## monoclinic YScLa₂O₆ in P2₁/c
r2SCAN results
calculated band-gap energy: 4.74 eV

## orthorhombic GeSi₃ in Imm2, +1.5% (010) biaxial strain
GW (G0W0@PBE) results
calculated band-gap energy: 0.79 eV

## trigonal HgCdSe₂ in P3m1, -4.5% (11-20) biaxial strain, out-of-plane dimension fixed
PBE+D3 results
remark: doubtful: the gap is so narrow that the bands may be crossed or inverted
calculated band-gap energy: 0.14 eV

## rhombohedral SnGeSe₂ in R-3m
PBE results
calculated band-gap energy: 0.00 eV

## trigonal Ga₈N₅P₃ in P3m1
rev-vdW-DF2 results
calculated band-gap energy: 0.00 eV

## tetragonal Al₂PAs in P-4m2
GW (G0W0@PBE) results
calculated band-gap energy: 1.90 eV

## monoclinic WHfLi₂O₆ in C2
HSE06@PBE results
calculated band-gap energy: 5.26 eV

## tetragonal ZnPtZr₂ in P4mm
revPBE results
calculated band-gap energy: 0.00 eV

## CsPbBrCl2 in P4/mmm, +2.25% uniaxial strain along [001]
GW (G0W0@PBE) results
calculated band-gap energy: 2.70 eV
measured: unstrained CsPbBrCl2 (alloy, Pnma): band gap 2.88 eV

## In3GaSe3S in P3m1, -0.75% biaxial strain in the (0001) plane
revPBE+D3(BJ) results
calculated band-gap energy: 0.69 eV

## rhombohedral Zn₅SeTe₄ in R3m
r2SCAN results
calculated band-gap energy: 1.18 eV

## Au2Sb in P4/nmm, on the lattice of Zn2Sb
PBE results
calculated band-gap energy: 0.00 eV

## trigonal Cd₃SSeTe in P3m1, -1.5% (0001) biaxial strain
PBEsol0 results
calculated band-gap energy: 1.09 eV

## orthorhombic Zn₃Cd₂Mg₃S₈ in Cmm2, at the lattice parameters of Mg₃Cd₂Zn₃Se₈
GLLB-SC results
calculated band-gap energy: 3.30 eV

## Sc2In3AlN6 in Pm, -2% uniaxial strain along [100]
HSE06 results
calculated band-gap energy: 2.86 eV

## rhombohedral AlGa₃O₆ in R32, at the lattice parameters of In₃AlO₆
LDA results
calculated band-gap energy: 1.18 eV
measured: Al0.5Ga1.5O3 (alloy, monoclinic beta, C2/m): band gap 5.15 eV (film, XPS energy loss onset)